the learned potential PET-MAD, at its own relaxed structure and not DFT's gives BaZr2P2 in I4/mmm an equilibrium volume predicted by a machine-learned interatomic potential of 25.19 Å3/atom, a MLIP formation energy (MLIP-relaxed structures) of -1.204 eV/atom and a MLIP energy above competing phases (MLIP-relaxed structures) of 152 meV atom⁻¹.

the learned potential PET-MAD, at its own relaxed structure and not DFT's gives Hf3O4 in P63/m an equilibrium volume predicted by a machine-learned interatomic potential of 14.35 Å3/atom, a MLIP formation energy (MLIP-relaxed structures) of -2.664 eV/atom and a MLIP energy above competing phases (MLIP-relaxed structures) of 611 meV atom⁻¹.

the learned potential PET-MAD, at its own relaxed structure and not DFT's gives YInO3 in R3m an equilibrium volume predicted by a machine-learned interatomic potential of 14.18 Å3/atom, a MLIP formation energy (MLIP-relaxed structures) of -2.829 eV/atom and a MLIP energy above competing phases (MLIP-relaxed structures) of 46 meV atom⁻¹. As measured, YInO3 (P63cm) has a volume of 13.86 Å³/atom (diffraction).

the learned potential PET-MAD, at its own relaxed structure and not DFT's gives Nb2InSn2 in Pmma an equilibrium volume predicted by a machine-learned interatomic potential of 21.78 Å3/atom, a MLIP formation energy (MLIP-relaxed structures) of 0.050 eV/atom and a MLIP energy above competing phases (MLIP-relaxed structures) of 205 meV atom⁻¹.

the learned potential PET-OMATPES, at its own relaxed structure and not DFT's predicts that La3Co in I4/mmm has an equilibrium volume predicted by a machine-learned interatomic potential of 31.79 Å3/atom, a MLIP formation energy (MLIP-relaxed structures) of 0.037 eV/atom and a MLIP energy above competing phases (MLIP-relaxed structures) of 106 meV atom⁻¹.

the learned potential PET-MAD, at its own relaxed structure and not DFT's gives CuGa in C2/m an equilibrium volume predicted by a machine-learned interatomic potential of 14.16 Å3/atom, a MLIP formation energy (MLIP-relaxed structures) of -0.113 eV/atom and a MLIP energy above competing phases (MLIP-relaxed structures) of -1 meV atom⁻¹.

the learned potential PET-MAD, at its own relaxed structure and not DFT's gives Ga18Se5 in P-1 an equilibrium volume predicted by a machine-learned interatomic potential of 22.48 Å3/atom, a MLIP formation energy (MLIP-relaxed structures) of -0.244 eV/atom and a MLIP energy above competing phases (MLIP-relaxed structures) of 59 meV atom⁻¹.

the learned potential PET-OMATPES, at its own relaxed structure and not DFT's predicts that CaMnSeO4 in C2/c has an equilibrium volume predicted by a machine-learned interatomic potential of 16.63 Å3/atom, a MLIP formation energy (MLIP-relaxed structures) of -1.891 eV/atom and a MLIP energy above competing phases (MLIP-relaxed structures) of 213 meV atom⁻¹.

the learned potential PET-MAD, at its own relaxed structure and not DFT's gives BiGaZrO5 in P21/c an equilibrium volume predicted by a machine-learned interatomic potential of 14.00 Å3/atom, a MLIP formation energy (MLIP-relaxed structures) of -2.357 eV/atom and a MLIP energy above competing phases (MLIP-relaxed structures) of 115 meV atom⁻¹.

the learned potential PET-MAD, at its own relaxed structure and not DFT's gives CdIn2GeO6 in P-1 an equilibrium volume predicted by a machine-learned interatomic potential of 12.89 Å3/atom, a MLIP formation energy (MLIP-relaxed structures) of -1.685 eV/atom and a MLIP energy above competing phases (MLIP-relaxed structures) of 68 meV atom⁻¹.

the learned potential PET-MAD, at its own relaxed structure and not DFT's predicts that delafossite YCuO2 in R-3m has an equilibrium volume predicted by a machine-learned interatomic potential of 15.30 Å3/atom, a MLIP formation energy (MLIP-relaxed structures) of -2.602 eV/atom and a MLIP energy above competing phases (MLIP-relaxed structures) of 18 meV atom⁻¹.

the learned potential PET-MAD, at its own relaxed structure and not DFT's predicts that La3TiO6 in Cm has an equilibrium volume predicted by a machine-learned interatomic potential of 15.09 Å3/atom, a MLIP formation energy (MLIP-relaxed structures) of -3.507 eV/atom and a MLIP energy above competing phases (MLIP-relaxed structures) of 97 meV atom⁻¹.

the learned potential PET-MAD, at its own relaxed structure and not DFT's predicts that La2SbO5 in P63mc has an equilibrium volume predicted by a machine-learned interatomic potential of 14.95 Å3/atom, a MLIP formation energy (MLIP-relaxed structures) of -2.832 eV/atom and a MLIP energy above competing phases (MLIP-relaxed structures) of 163 meV atom⁻¹.

the learned potential PET-MAD, at its own relaxed structure and not DFT's predicts that monoclinic Y2O3 in C2/m has an equilibrium volume predicted by a machine-learned interatomic potential of 14.14 Å3/atom, a MLIP formation energy (MLIP-relaxed structures) of -3.798 eV/atom and a MLIP energy above competing phases (MLIP-relaxed structures) of 96 meV atom⁻¹. Experimentally, Y2O3 (Ia-3) has a volume of 14.87 Å³/atom (diffraction) and a formation enthalpy of -1908.5 kJ/mol.

the learned potential PET-MAD, at its own relaxed structure and not DFT's gives Zn3B4Sb5 in P1 an equilibrium volume predicted by a machine-learned interatomic potential of 19.54 Å3/atom, a MLIP formation energy (MLIP-relaxed structures) of 0.039 eV/atom and a MLIP energy above competing phases (MLIP-relaxed structures) of 102 meV atom⁻¹.

the learned potential PET-MAD, at its own relaxed structure and not DFT's gives W2N3 in Cm an equilibrium volume predicted by a machine-learned interatomic potential of 10.94 Å3/atom, a MLIP formation energy (MLIP-relaxed structures) of -0.489 eV/atom and a MLIP energy above competing phases (MLIP-relaxed structures) of -44 meV atom⁻¹.

the learned potential PET-MAD, at its own relaxed structure and not DFT's gives Bi2O3 in P21/m an equilibrium volume predicted by a machine-learned interatomic potential of 19.67 Å3/atom, a MLIP formation energy (MLIP-relaxed structures) of -1.209 eV/atom and a MLIP energy above competing phases (MLIP-relaxed structures) of 74 meV atom⁻¹. When Bi2O3 (P-421c) is measured, the volume is 16.91 Å³/atom (diffraction). When Bi2O3 (P21/c) is measured, the formation enthalpy is -1.196 eV/atom (298 K).

the learned potential PET-MAD, at its own relaxed structure and not DFT's gives Sr2TiSiO6 in P21/m an equilibrium volume predicted by a machine-learned interatomic potential of 13.23 Å3/atom, a MLIP formation energy (MLIP-relaxed structures) of -3.294 eV/atom and a MLIP energy above competing phases (MLIP-relaxed structures) of 85 meV atom⁻¹.

the learned potential PET-MAD, at its own relaxed structure and not DFT's predicts that Cu2BeO4 in I41/a has an equilibrium volume predicted by a machine-learned interatomic potential of 9.34 Å3/atom, a MLIP formation energy (MLIP-relaxed structures) of -1.156 eV/atom and a MLIP energy above competing phases (MLIP-relaxed structures) of 154 meV atom⁻¹.

the learned potential PET-MAD, at its own relaxed structure and not DFT's predicts that Ca3HfO5 in Pnma has an equilibrium volume predicted by a machine-learned interatomic potential of 14.12 Å3/atom, a MLIP formation energy (MLIP-relaxed structures) of -3.350 eV/atom and a MLIP energy above competing phases (MLIP-relaxed structures) of 114 meV atom⁻¹.

the learned potential PET-MAD, at its own relaxed structure and not DFT's gives Ba2CuBO5 in C2/m an equilibrium volume predicted by a machine-learned interatomic potential of 16.46 Å3/atom, a MLIP formation energy (MLIP-relaxed structures) of -2.390 eV/atom and a MLIP energy above competing phases (MLIP-relaxed structures) of 45 meV atom⁻¹.

the learned potential PET-OMATPES, at its own relaxed structure and not DFT's gives Mg7Ni3Sb2 in R-3m an equilibrium volume predicted by a machine-learned interatomic potential of 19.54 Å3/atom, a MLIP formation energy (MLIP-relaxed structures) of -0.137 eV/atom and a MLIP energy above competing phases (MLIP-relaxed structures) of 154 meV atom⁻¹.

the learned potential PET-OMATPES, at its own relaxed structure and not DFT's gives In2CrO3 in P21/c an equilibrium volume predicted by a machine-learned interatomic potential of 13.75 Å3/atom, a MLIP formation energy (MLIP-relaxed structures) of -1.720 eV/atom and a MLIP energy above competing phases (MLIP-relaxed structures) of 76 meV atom⁻¹.

the learned potential PET-OMATPES, at its own relaxed structure and not DFT's predicts that ZrCrSi2 in Pbam has an equilibrium volume predicted by a machine-learned interatomic potential of 14.70 Å3/atom, a MLIP formation energy (MLIP-relaxed structures) of -0.604 eV/atom and a MLIP energy above competing phases (MLIP-relaxed structures) of 52 meV atom⁻¹.

the learned potential PET-MAD, at its own relaxed structure and not DFT's predicts that InO in I4/mmm has an equilibrium volume predicted by a machine-learned interatomic potential of 18.42 Å3/atom, a MLIP formation energy (MLIP-relaxed structures) of -1.498 eV/atom and a MLIP energy above competing phases (MLIP-relaxed structures) of 48 meV atom⁻¹.

the learned potential PET-MAD, at its own relaxed structure and not DFT's gives Zr2GeN4 in P21/c an equilibrium volume predicted by a machine-learned interatomic potential of 11.66 Å3/atom, a MLIP formation energy (MLIP-relaxed structures) of -1.135 eV/atom and a MLIP energy above competing phases (MLIP-relaxed structures) of 133 meV atom⁻¹.

the learned potential PET-MAD, at its own relaxed structure and not DFT's predicts that BSe in P2/m has an equilibrium volume predicted by a machine-learned interatomic potential of 17.46 Å3/atom, a MLIP formation energy (MLIP-relaxed structures) of -0.219 eV/atom and a MLIP energy above competing phases (MLIP-relaxed structures) of 14 meV atom⁻¹.

the learned potential PET-MAD, at its own relaxed structure and not DFT's predicts that Ir2Zn3Sn2 in P63/mmc has an equilibrium volume predicted by a machine-learned interatomic potential of 17.67 Å3/atom, a MLIP formation energy (MLIP-relaxed structures) of -0.309 eV/atom and a MLIP energy above competing phases (MLIP-relaxed structures) of -7 meV atom⁻¹.

the learned potential PET-MAD, at its own relaxed structure and not DFT's predicts that Mo2As3 in C2/m has an equilibrium volume predicted by a machine-learned interatomic potential of 17.80 Å3/atom, a MLIP formation energy (MLIP-relaxed structures) of -0.303 eV/atom and a MLIP energy above competing phases (MLIP-relaxed structures) of -8 meV atom⁻¹.

the learned potential PET-OMATPES, at its own relaxed structure and not DFT's predicts that MnGa2 in P4/mmm has an equilibrium volume predicted by a machine-learned interatomic potential of 15.16 Å3/atom, a MLIP formation energy (MLIP-relaxed structures) of -0.203 eV/atom and a MLIP energy above competing phases (MLIP-relaxed structures) of 10 meV atom⁻¹.

the learned potential PET-OMATPES, at its own relaxed structure and not DFT's predicts that CoZnPF in Cmc21 has an equilibrium volume predicted by a machine-learned interatomic potential of 12.19 Å3/atom, a MLIP formation energy (MLIP-relaxed structures) of -1.176 eV/atom and a MLIP energy above competing phases (MLIP-relaxed structures) of 61 meV atom⁻¹.

the learned potential PET-MAD, at its own relaxed structure and not DFT's gives luberoite (Pt5Se4) an equilibrium volume predicted by a machine-learned interatomic potential of 18.79 Å3/atom, a MLIP formation energy (MLIP-relaxed structures) of -0.147 eV/atom and a MLIP energy above competing phases (MLIP-relaxed structures) of 226 meV atom⁻¹. In the lab, it shows a volume of 18.35 Å³/atom (diffraction) and a formation enthalpy of -241.67 kJ/mol.